Bi3GaS3Te3 (space group #6) (biaxially strained by +2.4% in the (001) plane, cell otherwise fixed) was studied in evGW0@r²SCAN, where its computed E_g (direct) equals 1.409 eV and its median photon energy hν for optical transitions equals 3.693 eV. Within HSE06, CsCl-type cesium bromide (space group #221) is found to have a computed E_g (direct) of 5.518 eV. Measurements on it find a band gap of 7.3 eV.